UCr2 (space group No. 227) by r2SCAN => volume 14.6 Å³/atom
Ti3Ru (space group No. 225), under an applied pressure of 7.5 GPa by BEEF-vdW (remark: doubtful) => volume 15.0 Å³/atom
Rb2MgH4 (space group No. 139) by LDA => volume 16.0 Å³/atom
BeCu2GeS4 (space group No. 82), -1.5% biaxial strain parallel to (001) by HSE06 => volume 17.1 Å³/atom
YCrRh6 (space group No. 123) by r2SCAN => volume 14.7 Å³/atom
Pd12InSn2 (space group No. 87) by PBEsol => volume 15.4 Å³/atom
IrCu2Al4 (space group No. 65) by BEEF-vdW => volume 14.8 Å³/atom
Rh2Pt2Ni3Al7 (space group No. 123) by HISS => volume 12.8 Å³/atom
InGa2TeSe2 (space group No. 156), under an applied pressure of 1 GPa by MACE-MPA-0+D3(BJ) (machine-learned potential) => volume 27.1 Å³/atom
ZrAgZn (space group No. 189) by PET-MAD-S 1.6 (machine-learned potential) => volume 18.2 Å³/atom
Hf4C2AsSe (space group No. 187), -0.75% biaxial strain parallel to (0001) by SevenNet-0 (machine-learned potential) => volume 15.8 Å³/atom
NaInHfF6 (space group No. 149) by PET-MAD-S 1.6 (machine-learned potential) => volume 18.3 Å³/atom
Ba2CoB2O6 (space group R-3m), +1.2% biaxial strain in the (0001) plane by PBEsol => volume 12.2 Å³/atom
ordered Cd0.5Hg0.25Zn0.25S (space group No. 1) by WC => volume 23.2 Å³/atom
Zn4Be3Se3Te4 (space group R3m) by PET-MAD-S 1.6 (machine-learned potential) => volume 23.5 Å³/atom
Sr2Pd3AuBi4 (space group No. 115) by r2SCAN => volume 26.2 Å³/atom
PbCu3Te2Se2 (space group No. 42) by SevenNet-l3i5 (machine-learned potential) => volume 26.2 Å³/atom
potassium tantalate (space group No. 221) by PBEsol => volume 12.7 Å³/atom; vs experiment: volume = 12.69 Å³/atom (298 K, diffraction)
In5GaN5As (space group No. 8), -1% biaxial strain parallel to (001) by PBEsol => volume 16.2 Å³/atom
InGa2 (space group I4/mmm) by LDA => volume 19.7 Å³/atom
carbon ditelluride (space group No. 136) by rVV10 => volume 34.7 Å³/atom
HfNi4Li (space group No. 216) by r2SCAN => volume 12.5 Å³/atom
ordered Hf0.75Ti0.25O2 (space group No. 166), under an applied pressure of 8 GPa by HSE06 => volume 9.9 Å³/atom
La2Fe2CoPtB4 (space group No. 21), under uniaxial strain of -1.5% in the [001] direction by HSE06 => volume 13.8 Å³/atom